DFT-LDA run on ScSCl (space group Pmmn, No. 59), 2D sheet, thickness 1 layer finished: calculated VBM–CBM gap = 2.0 eV
r²SCAN+SOC run on Nb₁₂Cu₃Pb (space group Fm3̄, No. 202) finished: calculated VBM–CBM gap = 0.0 eV
TM run on In₃Ga₃Al₂P₂As₆ (space group C2, No. 5) finished: calculated VBM–CBM gap = 0.9 eV
PBEsol+U run on nickel tungstate(0 0 1) slab (space group P2₁/c, No. 14), film thickness 10.0 Å finished: calculated VBM–CBM gap = 2.0 eV; vs experimental value: NiWO4 (P2/c): optical gap = 3.0 eV (from a Tauc plot that assumes an indirect gap, at room temperature, by optical absorption, on a platelet of compacted powder)